Calculations on Ga6AsBi5 in C222, orthorhombic with r2SCAN meta-GGA yield a mean atomic volume of 30.3 A^3/atom.
With HSE06+D3, we obtain for CH5NO2 in Pc, monoclinic (at 2 GPa) a mean atomic volume of 7.9 A^3/atom.
With MACE-MPA-0 (machine-learned potential), we obtain for CaGd2Zn6 in P6/mmm, hexagonal a Hill shear modulus of 29.83 GPa, a polycrystalline Young's modulus (Hill) of 74.99 GPa, a C11 of 103.7 GPa, a C12 of 35.71 GPa, a C13 of 30.53 GPa and a C33 of 71.09 GPa.
Calculations on Ta5Mo in Cmmm, orthorhombic (at 16 GPa) with TASK yield a theoretical band gap E_g of 0.00 eV.
With PET-OMAD-S (machine-learned potential), we obtain for ordered Sn0.5Ge0.5 in Amm2, orthorhombic (-1.5% uniaxial strain along [100], other dimensions held) a strain energy E_s of 1.037 meV/atom and an axial stress under uniaxial loading (tensile positive) of -0.944 GPa.
Calculations on MnCr6Al6 in Immm with r2SCAN meta-GGA yield a density ρ of 4.835 g/cc, an average nearest-neighbor distance of 2.532 Å, a cell parameter a of 4.934 Å, a cell length b of 8.531 Å, a lattice parameter c of 8.630 Å and an average distance from the Al site to the atoms in its nearest-neighbour shell of 2.704 Å.
Calculations on Te2I in C2/m (+4.5% shear strain between [001] and [010]) with r2SCAN+D3(BJ) yield a theoretical minimum direct band gap of 0.844 eV.
Calculations on LaPtPb2Si in I4mm, tetragonal with r2SCAN meta-GGA yield a bulk modulus of 78 GPa.
With DFT (PBEsol), we obtain for wurtzite cadmium telluride a mean atomic volume of 34.2 A^3/atom. As measured, CdTe (F-43m) has a volume of 34.01 Å³/atom (diffraction).
Calculations on C2I4 in P2_1/c, monoclinic (at 2 GPa) with rev-vdW-DF2 (remark: doubtful) yield an orientationally averaged effective hole mass (harmonic average) of 1.569 m0.
With DFT-LDA, we obtain for ordered MgSn0.5Si0.5As2 in I-4, tetragonal (+2% biaxial strain in the (100) plane, other dimensions held) an orientationally averaged effective hole mass (harmonic average) of 0.188 m0, a strain energy E_s of 7.308 meV/atom and a mean in-plane stress σ_∥ (positive = tensile) of 2.398 GPa.
Calculations on NaCuCdS2 in P3m1, trigonal (at 4.5 GPa) with HSE06 hybrid DFT yield a theoretical minimum direct band gap of 1.466 eV.
With PET-OMAD-S+D3(BJ) (machine-learned potential), we obtain for Al3PAsSb in P3m1, trigonal (remark: without LO-TO splitting) a maximum zone-center phonon frequency (no LO-TO splitting) of 445 cm^-1.
Calculations on Cd3BeSeTe3 in P3m1, trigonal with DFT (PBEsol) yield a density ρ of 5.665 g/cc, an average nearest-neighbor distance of 2.609 Å, a cell parameter a of 4.344 Å, a lattice parameter c of 14.49 Å and an average Be-site bond length (4 nearest neighbors) of 2.557 Å.
Calculations on Ag2HfSeO6 in R3, rhombohedral with r2SCAN meta-GGA (remark: doubtful) yield an orientationally averaged effective hole mass (harmonic average) of 2.024 m0.
Calculations on Mn4AgC2As in P-6m2 with r2SCAN meta-GGA yield a bulk modulus of 123 GPa.